Simulation summary

Formula & Symmetry & experiment & Functional & Average volume per atom [Å³ per atom] \\
\hline
Fe7Nb5Ta & R3m, rhombohedral & - & DFT-PBEsol & 13 \\
Cu4OS & P-43m & - & DFT-PBEsol & 15 \\
delafossite AgAlO2 & R-3m, rhombohedral & AgAlO2 (P63/mmc): volume 11.09 Å³/atom (diffraction) & DFT-PBEsol & 11 \\
corundum-type In2O3 & R-3c, rhombohedral & volume 12.61 Å³/atom (diffraction) & DFT-PBEsol & 13 \\
In3PSb2 & Pmm2, orthorhombic & - & SevenNet-l3i5 (machine-learned potential) & 33 \\
Ge2MoSi2Ti & F222, orthorhombic & - & SevenNet-0 (machine-learned potential) & 15 \\
N6Nb4TaV & P-6, hexagonal & - & MACE-MPA-0 (machine-learned potential) & 11 \\
zinc-blende Sn0.5Ge0.5 & - & - & DFT-r2SCAN & 29 \\
SnTi2Zn & Pmmm, orthorhombic & - & DFT-PBEsol & 17 \\
sapphire (Al2O3) & - & volume 8.50 Å³/atom (diffraction) & PBEsol+D3(BJ) & 9 \\
O6Pb2TiZr & I4mm, tetragonal & - & DFT-r2SCAN & 14 \\
AlGaO3 & R3c, rhombohedral & - & DFT-PBE & 10 \\
BiSb3Se2Te4 & Pm, monoclinic & - & PBE+D3(BJ) & 30 \\
Co2FeNi & R3m, rhombohedral & - & DFT-PBE & 11 \\
Li4P2Sr & R-3m, rhombohedral & - & DFT-PBEsol & 17 \\
HfSnSe3S & P1 & - & DFT-PBE & 24 \\
ordered MoS0.5Se1.5 & P21/m, monoclinic & - & SevenNet-l3i5+D3(BJ) (machine-learned potential) & 19 \\
Ag3As & P63/mmc, hexagonal & - & PET-OMat-S (machine-learned potential) & 18 \\
wurtzite CdTe & P63mc, hexagonal & CdTe (F-43m): volume 34.01 Å³/atom (diffraction) & MACE-MPA-0+D3(BJ) (machine-learned potential) & 35 \\
half-Heusler BiLuPt & - & - & MACE-MPA-0 (machine-learned potential) & 24 \\
ordered Hf0.5Zr2.5N4 & R-3m, rhombohedral & - & PET-OMat-S (machine-learned potential) & 14 \\
GeO6Si2 & C2, monoclinic & - & DFT-PBEsol & 13 \\
InN4Sc2Y & I4/mmm, tetragonal & - & DFT-r2SCAN & 13 \\
STaTe & R3m, rhombohedral & - & PBE+D3(BJ) & 22 \\
LiO3Ta & P4mm, tetragonal & LiO3Ta (R3c): volume 10.56 Å³/atom (diffraction) & DFT-PBE & 12 \\
GaN3Sc2 & P-3m1, trigonal & - & DFT-PBE & 11 \\
Cd3S2Se3TeZn3 & Cm, monoclinic & - & PET-OMat-S (machine-learned potential) & 26 \\
HfZr2TiO8 & Cmm2 & - & DFT-PBEsol & 12 \\
AlBiInSb & R3m, rhombohedral & - & SevenNet-0 (machine-learned potential) & 35 \\
ordered Sn0.5Si0.5O2 & Pmn21, orthorhombic & - & DFT-PBE & 10 \\
MgZn4S5 & Imm2 & - & DFT-PBEsol & 20 \\
MgO3S2Zn4 & Cm, monoclinic & - & DFT-PBEsol & 14 \\